DFT results

Task: estimate the r²SCAN result for a Fe-for-Co substitution (Fe_Co) in tetragonal YCo2B2 (I4/mmm, tetragonal) (sublattice concentration 1/10).
Answer: D(E) averaged from about 0.4 eV below to about 0.4 eV above EF 0.366 states/eV per atom

Task: estimate the LDA+SOC result for the (0001) face of hexagonal Mg3Au (P6_3/mmc, hexagonal) (4.3 Å thin film).
Answer: electron work function 3.13 eV

In experiments on SnSe (alpha phase monolayer, staggered black-phosphorus type, Pnma), the band gap is 2.12 eV (monolayer, film, 4.2 K, scanning tunneling spectroscopy).
Q: What does GGA-PBEsol give for a 2D sheet of orthorhombic tin monoselenide (Pnma, orthorhombic) (1L)?
A: The theoretical band gap is 0.94 eV.

Task: estimate the PBE+D3(BJ) result for monoclinic ZrSnSe4 (C2/m, monoclinic).
Answer: V/N 25.2 Å³/atom

Task: estimate the GGA-PBEsol result for a (11-20)-oriented film of ordered Cs0.5K0.5Br (thickness ~7 Å, Na replacing the outermost Cs atoms).
Answer: EA 2.16 eV

Q: What does GGA-PBEsol give for an In-for-Cd substitution (In_Cd) in cubic Li2CdPb (Fm-3m, cubic) (sublattice concentration 1/8) (remark: doubtful)?
A: The D(E) averaged from about 0.4 eV below to about 0.4 eV above EF is 0.267 states/eV per atom.

Task: estimate the HSE06@PBE result for the (11-20) face of hexagonal KMgAs (P6_3mc, hexagonal) (8.9 Å thin film).
Answer: EA 1.88 eV

Q: What does LDA give for the (10-10) face of trigonal NiZnSn2 (P-3m1, trigonal) (3.7 Å thin film)?
A: The D(E) averaged from about 0.2 eV below to about 0.2 eV above EF is 0.678 states/eV per atom.

Measurements on SnO2 (P42/mnm) find a volume of 11.91 Å³/atom (diffraction).
Q: What does MACE-MPA-0 (machine-learned potential) give for tetragonal SnO2 (tin dioxide) (I-4, tetragonal)?
A: The V/N is 24.5 Å³/atom.

Task: estimate the LAK result for trigonal Fe2PtNi9 (P-3m1, trigonal).
Answer: net magnetization 1.13 μB per atom

Q: What does GGA-PBEsol give for the (111) face of delta-titanium hydride (Fm-3m, cubic) (12.8 Å thin film)?
A: The electron work function is 4.25 eV.

Q: What does PBE+D3(BJ) give for a sheet of InSbSeTe2 (R3m) (3 layers) (remark: doubtful)?
A: The EA is 4.93 eV.

Q: What does GGA-PBE give for the (11-20) face of rhombohedral AuAgI2 (R3m, rhombohedral) (6.8 Å thin film) (remark: doubtful: the cells may differ in a second way, such as a distortion that only some of them made, so their differences needn't come from the stated change)?
A: The valence band maximum below the vacuum level is 5.55 eV.

Q: What does SevenNet-l3i5+D3(BJ) (machine-learned potential) give for the (110) surface of chalcopyrite CuInSe2 (I-42d) (4.2 Å film)?
A: The specific surface energy is 0.47 J/m².

Experiment gives bulk Si (Fd-3m) a smallest direct gap of 3.48 eV.
Q: What does r²SCAN give for the (001) face of Si (silicon) (H-terminated 4.1 Å slab)?
A: The theoretical minimum vertical band gap is 2.799 eV.

Task: estimate the MACE-MPA-0+D3(BJ) (machine-learned potential) result for orthorhombic LiBiCl2Br2 (Cmmm, orthorhombic).
Answer: V/N 28.2 Å³/atom

Q: What does GGA-PBE give for an Ag-for-Pd substitution (Ag_Pd) in tetragonal PtPdSi (I-4m2, tetragonal) (sublattice concentration 1/8)?
A: The D(E) averaged from about 0.4 eV below to about 0.4 eV above EF is 0.446 states/eV per atom.

Q: What does HSE06@PBE give for a 2D sheet of tetragonal LiOH (lithium hydroxide) (P4/nmm, tetragonal) (2 layers thick)?
A: The theoretical band gap is 5.56 eV.

Q: What does GGA-PBE give for a neutral Si interstitial in Si4C3Ge (P-43m) (64-atom cell)?
A: The displacement d_max of the most displaced host atom is 1.888 Å.

Q: What does GGA-PBEsol give for the (110) face of tetragonal MoAs (molybdenum monoarsenide) (I4_1md, tetragonal) (7.1 Å thin film)?
A: The D(E) averaged from about 0.2 eV below to about 0.2 eV above EF is 0.971 states/eV per atom.

Q: What does GGA-PBE give for the (001) face of alpha-molybdenum disilicide (I4/mmm, tetragonal) (7.8 Å thin film) (remark: doubtful: it includes the strain energy of another functional's geometry)?
A: The specific surface energy is 2.30 J/m².

In experiments on BN (cubic, F-43m), the electron affinity is -0.3 eV.
Q: What does HSE give for a 2D sheet of rhombohedral boron nitride (4 layers thick) (remark: doubtful)?
A: The EA is 0.91 eV.

Task: estimate the LDA result for the (11-20) face of hexagonal RhCo (P-6m2, hexagonal) (8.0 Å thin film).
Answer: theoretical band gap 0.00 eV

Task: estimate the rev-vdW-DF2 result for monoclinic Hf2SnS6 (C2/m, monoclinic).
Answer: V/N 22.5 Å³/atom

Task: estimate the GGA-PBEsol result for a Ga-for-Ge substitution (Ga_Ge) in trigonal MgGeN2 (magnesium germanium nitride) (P3m1, trigonal) (11.1% Ga-doped, at a (0001) biaxial strain of +1.6% (ordered structure's axes)).
Answer: cell length a 3.260 Å, unit cell dimension c 5.340 Å, average distance from the dopant site to its nearest neighbor 1.853 Å and change in average atomic volume 0.246 %

Experimentally, ZrSi2 (Cmcm) has a formation enthalpy of -151 kJ/mol, or -0.522 eV/atom (C49, 298 K).
Q: What does LDA give for orthorhombic ZrSi2 (zirconium disilicide) (Cmcm, orthorhombic) (remark: doubtful: it includes the strain energy of another functional's geometry)?
A: The formation energy per atom is -0.75 eV/atom.

Q: What does r2SCAN+rVV10 give for monoclinic NbSnS2Se2 (Pm, monoclinic)?
A: The D(E) averaged from about 0.2 eV below to about 0.2 eV above EF is 0.386 states/eV per atom.

In experiments on Ga2O3 (R-3c), the smallest direct gap is 5.32 eV (corundum).
Q: What does HSE06@PBE give for α-Ga2O3 (R-3c)?
A: The theoretical minimum vertical band gap is 4.603 eV.

Task: estimate the rev-vdW-DF2 result for a 2D sheet of monoclinic ordered W0.25Mo0.75O3 (Cm, monoclinic) (1L) (remark: doubtful).
Answer: EA 7.64 eV

Q: What does LDA give for a neutral vacant Ta site (Vac_Ta) in orthorhombic TaWN2 (Imm2, orthorhombic) (periodic cell with 32 atoms)?
A: The D(E) averaged from about 0.4 eV below to about 0.4 eV above EF is 0.234 states/eV per atom.

Q: What does AM05 give for neutral interstitial Ge (Ge_i) in monoclinic Ge7Si5 (Cm, monoclinic) (36-site supercell, μ_Ge at the Ge-rich limit) (remark: doubtful: it includes the strain energy of another functional's geometry)?
A: The defect formation energy is 3.23 eV.

Q: What does r²SCAN give for the (110) surface of Sr2SeS (P4/mmm) (12.4 Å film)?
A: The specific surface energy is 0.42 J/m².